DFT results

Formula; Space group; lab value; Method; Remark; Result
double perovskite Ca2CrTaO6; -; -; HSE06 hybrid DFT; -; "calculated direct band gap 4.27 eV; calculated E_g (with SOC) 4.15 eV"
Rb2CdGeTe4; #121; -; HSE06 hybrid DFT; -; "calculated direct band gap 1.56 eV; calculated E_g (with SOC) 1.04 eV; calculated minimum direct band gap with spin-orbit coupling 1.50 eV"
FrMnHP3O10; #5; -; HSE06 hybrid DFT; -; "calculated direct band gap 3.20 eV; calculated E_g (with SOC) 2.86 eV"
KSb2(PO4)(SO4)2; P-1; -; HSE06 hybrid DFT; -; "calculated direct band gap 5.67 eV; calculated E_g (with SOC) 5.56 eV; calculated minimum direct band gap with spin-orbit coupling 5.60 eV"
C8H13Br2NO4; #4; -; HSE06 hybrid DFT; -; "calculated direct band gap 4.58 eV; calculated E_g (with SOC) 4.53 eV"
Sr2MnTaO6; #12; -; HSE06 hybrid DFT; -; "calculated direct band gap 2.84 eV; calculated E_g (with SOC) 2.49 eV"
(NH4)2V3O8; #100; -; HSE06 hybrid DFT; -; calculated direct band gap 2.94 eV
Ca3FeRhO6; #167; -; r²SCAN+U; -; calculated direct band gap 1.68 eV
Na3Tb2DyTe6; #12; -; r²SCAN+rVV10; 4f levels left out; "calculated direct band gap 2.04 eV; calculated E_g (with SOC) 1.11 eV; calculated minimum direct band gap with spin-orbit coupling 1.91 eV"
γ-Ag2WO4; Fd-3m; band gap = 3.21 eV (powder, diffuse reflectance); HSE06 hybrid DFT; -; "calculated direct band gap 3.31 eV; calculated E_g (with SOC) 3.22 eV; calculated minimum direct band gap with spin-orbit coupling 3.22 eV"
Cs2Li3GaS4; Ibam; -; HSE06 hybrid DFT; -; "calculated direct band gap 4.34 eV; calculated E_g (with SOC) 4.34 eV"
Fe3O2(BO3); #55; -; HSE06 hybrid DFT; -; calculated direct band gap 1.55 eV
CaAl2Br8; #12; -; HSE06 hybrid DFT; -; "calculated direct band gap 5.23 eV; calculated E_g (with SOC) 5.16 eV"
Cd(H2PO3)2·H2O; #2; -; HSE06 hybrid DFT; -; "calculated direct band gap 7.02 eV; calculated E_g (with SOC) 6.98 eV"
Rb4Sb2S5; #8; -; r²SCAN+rVV10; -; "calculated direct band gap 2.54 eV; calculated E_g (with SOC) 2.43 eV"
CaV2O6; C2/c; -; HSE06 hybrid DFT; -; "calculated direct band gap 4.75 eV; calculated E_g (with SOC) 4.70 eV"